Calculated properties

[LDA] L21 Pd₂HfIn: cell volume per atom = 16.7 Å^3/atom
[SCAN] Cs2CuCl4 [Pnma]: cell volume per atom = 32.6 Å^3/atom; vs measured: volume = 32.86 Å³/atom (diffraction)